Simulation summary

- SrC2-II (C2/c), -3% uniaxial strain along [001]: optB88-vdW average volume per atom 19.1 A^3/atom [experimental value: unstrained SrC2 (C2/c): volume 19.25 Å³/atom (diffraction)]
- orthorhombic intermetallic Er2V9Co3 (Cmcm): GGA-PBE average volume per atom 14.9 A^3/atom
- trigonal HgZn3O4 (mercury zinc oxide) (P3m1): GGA-PBE average volume per atom 13.6 A^3/atom
- monoclinic intermetallic PtNiAl2 (P21): GGA-PBEsol average volume per atom 13.3 A^3/atom
- β-cristobalite silica (Fd-3m), under uniaxial strain of +1.2% in the [001] direction: GGA-PBEsol average volume per atom 17.2 A^3/atom [experimental value: unstrained SiO2 (Fd-3m): volume 15.04 Å³/atom (diffraction)]
- rhombohedral BiScAl2O6 (bismuth scandium aluminum oxide) (R3): GGA-PBEsol average volume per atom 10.4 A^3/atom
- orthorhombic GaIn3SbAs3 (Pmm2), +1% (001) biaxial strain: DFT-LDA average volume per atom 28.2 A^3/atom
- Pb2SeTe (R-3m), -1% biaxial strain in the (0001) plane: GGA-PBE average volume per atom 32.1 A^3/atom
- rhombohedral LiAgTa2O6 (lithium silver tantalum oxide) (R3), -1% (0001) biaxial strain: MACE-MPA-0 (machine-learned potential) average volume per atom 11.8 A^3/atom
- NbRu2IrO8 (Imm2), at 10 GPa: r²SCAN+D3(BJ)-ATM average volume per atom 10.5 A^3/atom
- hexagonal hafnium disulfide (P63mc): PET-OMat-S+D3(BJ) (machine-learned potential) average volume per atom 21.8 A^3/atom
- corundum vanadium sesquioxide, under 15 GPa: DFT-LDA average volume per atom 8.7 A^3/atom [experimental value: V2O3 (R-3c) at ambient pressure: volume 9.91 Å³/atom (diffraction)]
- α-germanium telluride: SCAN average volume per atom 26.7 A^3/atom [experimental value: GeTe (Fm-3m): volume 26.81 Å³/atom (diffraction)]
- GaAl2P3 (P3m1): GGA-PBE average volume per atom 20.9 A^3/atom
- ZrTiO2 (P-6): GGA-PBEsol average volume per atom 11.4 A^3/atom
- monoclinic Sc4Se3Te3 (Cm): DFT-LDA average volume per atom 22.9 A^3/atom